1. Co2Cu [P-3m1], +3% biaxial strain in the (0001) plane: DFT-PBEsol net spin moment 1.08 μB/atom
2. MgCd4Te5 [Imm2], +2.4% biaxial strain in the (010) plane: DFT-PBE d_max from Cd to its first coordination shell 2.906 Å, perpendicular strain ε⊥ along the (010) normal -1.947 %
3. ordered Ge0.125Si0.875 [P-4m2, tetragonal]: GFN1-xTB (tight binding) compression modulus 83 GPa
4. rock-salt CdS [Fm-3m, cubic]: DFT (r2SCAN) volume 20.4 Å³ per atom; vs experiment: CdS (F-43m): volume 24.81 Å³/atom (diffraction)